| Crystal | Symmetry | Case | Functional | Remark | Result | experiment |
|---|---|---|---|---|---|---|
| LiGaMn2O6 | No. 146 | - | hybrid DFT (HSE06) | - | computed width of the largest electronic gap close to EF 2.289 eV; computed E_LUMO − E_HOMO 2.289 eV; maximum local spin moment 3.001 μ_B | - |
| calcium tin oxide (CaSnO3) | No. 148 | Ir substituting for Ca, 1 of 8 replaced | hybrid DFT (HSE06) | - | computed width of the largest electronic gap close to EF 2.780 eV; computed E_LUMO − E_HOMO 0.000 eV | undoped CaSnO3 (R-3): band gap = 4.4 eV (powder, optical absorption) |
| CsCO3 | No. 167 | neutral vacant Cs site, 40 atoms per supercell | DFT (PBEsol) | doubtful: the moment doesn't fit the electron count, so bands are partly filled on this k-mesh | computed width of the largest electronic gap close to EF 0.825 eV; computed E_LUMO − E_HOMO 0.000 eV | - |
| Al6As5Sb | No. 25 | - | hybrid DFT (HSE06) | - | computed width of the largest electronic gap close to EF 1.512 eV; computed E_LUMO − E_HOMO 1.512 eV | - |
| Mg3CdZn3O7 | No. 8 | neutral vacant O site (site 4 of 7), 28 atoms per supercell | DFT (r2SCAN) | - | computed width of the largest electronic gap close to EF 1.989 eV; computed E_LUMO − E_HOMO 1.989 eV | - |
| K2H4CdCr2O10 | P-1 | Cs substituting for K, 16.7% Cs | DFT-LDA | - | computed width of the largest electronic gap close to EF 2.777 eV; computed E_LUMO − E_HOMO 2.777 eV | - |
| beta-NaFeO2-type magnesium silicon nitride | - | As substituting for Si, 1 of 8 replaced | hybrid DFT (HSE06) | - | computed width of the largest electronic gap close to EF 2.661 eV; computed E_LUMO − E_HOMO 1.489 eV; total magnetic moment per cell 1 μ_B; maximum local spin moment 0.286 μ_B | undoped MgSiN2 (wurtzite-type superstructure, orthorhombic, Pna21): band gap = 5.6 eV (powder, X-ray absorption and emission spectroscopy) |
| ZnCd3Se4 | No. 215 | - | DFT (PBEsol) | - | computed width of the largest electronic gap close to EF 0.611 eV; computed E_LUMO − E_HOMO 0.611 eV | - |
| HgAl2SeTe3 | No. 1 | neutral vacant Te site (site 1 of 3), 35 atoms per supercell | DFT (PBEsol) | - | computed width of the largest electronic gap close to EF 0.890 eV; computed E_LUMO − E_HOMO 0.890 eV | - |
| Sr3CaO4 | No. 221 | neutral vacant O site (next to 2 Ca and 4 Sr), 32 atoms per supercell | DD-r²SCANH | - | computed width of the largest electronic gap close to EF 3.542 eV; computed E_LUMO − E_HOMO 2.189 eV | - |
| wurtzstannite Cu2MnGeS4 | - | - | hybrid DFT (HSE06) | - | computed width of the largest electronic gap close to EF 1.826 eV; computed E_LUMO − E_HOMO 1.826 eV; maximum local spin moment 4.445 μ_B | band gap = 2.21 eV, ordered moment = 4.3 μB (for Mn, neutron diffraction) |
| MgHg6Te7 | No. 8 | neutral native Te interstitial, 42 atoms per supercell | HSEsol | - | computed width of the largest electronic gap close to EF 0.216 eV; computed E_LUMO − E_HOMO 0.216 eV | - |